{"formula": "lead oxide (Pb3O4)", "sg": "Pbam, #55", "case": "biaxial ε∥ = -1%, (001) plane", "measured": "unstrained Pb3O4 (P42/mbc): volume 18.20 Å³/atom (293 K, diffraction)", "xc": "hybrid DFT (HSE06)", "V/N [Å³/atom]": 17.2}
{"formula": "BaSrRu2O6", "sg": "Imm2", "case": "+1.5% uniaxial strain along [001]", "xc": "MS-PBEl", "magnetic moment per atom [μB per atom]": 0.40}
{"formula": "In4BP2As3", "sg": "R3m", "xc": "SCAN+rVV10", "density of states within about 0.2 eV of the Fermi energy [states/eV per atom]": 0.033}
{"formula": "intermetallic BaSn", "sg": "P4/mmm, #123", "xc": "mBEEF", "remark": "doubtful", "density of states within about 0.2 eV of the Fermi energy [states/eV per atom]": 0.436, "mean Fermi speed [10⁵ m/s]": 8.323, "E − E(P63/mmc) [meV atom⁻¹]": -23.18}